With revM06, we obtain for ReSTe (F4̄3m) (ε_biax = +3% in the (111) plane, all other strains zero) (remark: doubtful: the step to a band edge, which was taken from another method's bands, may not hold here) a theoretical smallest direct gap of 2.131 eV.

With B3LYP, we obtain for Sr₂CdBi₂ (Cmc2₁) a theoretical smallest direct gap of 0.835 eV.

Calculations on Rb₃K₂LiP₂ (R3̄m) with mBJ yield a theoretical smallest direct gap of 2.167 eV.

Calculations on Cd₄SeSTe₂ (I4̄) with DFT-HSE06 yield a theoretical smallest direct gap of 1.499 eV.

Calculations on PbTi₂GeO₆ (Fm3̄m) (external pressure of 8 GPa) with GW (G0W0 from HSE06) yield a theoretical smallest direct gap of 3.243 eV.

With HSE06+D3, we obtain for TiSeS₄ (P2/m) (ε_biax = -3.6% in the (100) plane, all other strains zero) a theoretical smallest direct gap of 1.157 eV, a median energy of the optical transitions of 3.580 eV, an energy relative to the unstrained cell of 33.81 meV/atom and a mean in-plane stress, positive in tension of -7.506 GPa.

With DFT-HSE06, we obtain for MgC2 (P42/mnm) (+1.5% biaxial strain in the (100) plane) a theoretical smallest direct gap of 4.013 eV, an energy relative to the unstrained cell of 1.272 meV/atom and a mean in-plane stress, positive in tension of 1.128 GPa.

With DFT-HSE06, we obtain for Cu₂HfTe₃ (C2/m) a theoretical smallest direct gap of 0.915 eV.

Calculations on cubic perovskite LaGaO₃ with DFT (LDA) yield a theoretical smallest direct gap of 3.562 eV. Experiment gives LaGaO3 (Pnma) a band gap of 4.4 eV.

Calculations on KIBr6 (P-1) with RS-DDH yield a theoretical smallest direct gap of 3.422 eV.

Calculations on Cd₂Zn₃S₃Se₂ (R3m) with DFT-PBEsol yield a theoretical smallest direct gap of 1.118 eV.

With DFT-HSE06, we obtain for Ga₄Al₃In₃P₄Sb₆ (Cm) (external pressure of 3 GPa) a theoretical smallest direct gap of 0.766 eV.

With rSCAN, we obtain for AgAlSnS4 (C2) a theoretical smallest direct gap of 1.342 eV.

Calculations on HgCr₂O₄ (I4₁/amd) (biaxially strained by -3% in the (100) plane) with evGW0@r2SCAN yield a theoretical smallest direct gap of 2.199 eV.

Calculations on K2PbHfSe4 (P2/m) with DFT-HSE06 yield a theoretical smallest direct gap of 1.306 eV.

With B3PW91, we obtain for Li2MoO4 (Fd-3m) a theoretical smallest direct gap of 5.896 eV.

Calculations on ZrPtSe4 (P2/m) with r2SCAN+rVV10 yield a theoretical smallest direct gap of 0.662 eV.

Calculations on Zr₂TiS₂Se₄ (P3m1) (biaxially strained by +2% in the (0001) plane) with optB86b-vdW (remark: doubtful: the gap is so narrow that the bands may be crossed or inverted) yield a theoretical smallest direct gap of 0.225 eV.

With DFT-PBEsol, we obtain for Lu2HfN2S2 (I4/mmm) (on the lattice of Ce2HfN2S2) a theoretical smallest direct gap of 0.792 eV.

Calculations on hexagonal InGaO₃ (+1.5% [11̄00]/[0001] shear strain) with DFT-r2SCAN yield a theoretical smallest direct gap of 2.400 eV. In the lab, unstrained InGaO3 (β-Ga2O3 type, C2/m) shows a band gap of 3.3 eV (approximate).

With r2SCAN0+SOC, we obtain for CdSiP2 (I-42d) (-0.8% uniaxial strain along [110]) a theoretical smallest direct gap of 2.840 eV. Measurements on unstrained CdSiP2 (I-42d) find a smallest direct gap of 2.71 eV (300 K, reflectance spectra).

With DD-RSH-CAM, we obtain for CaH₄O₂Br₂ (C2/m) a theoretical smallest direct gap of 8.359 eV.

Calculations on K2NiF4-type Ca₂GeO₄ (I4/mmm) with TASK yield a theoretical smallest direct gap of 5.535 eV.

With HSE12s, we obtain for Na₈SF₆ (R3̄) (constrained to the Ag₈SF₆ lattice) a theoretical smallest direct gap of 4.149 eV.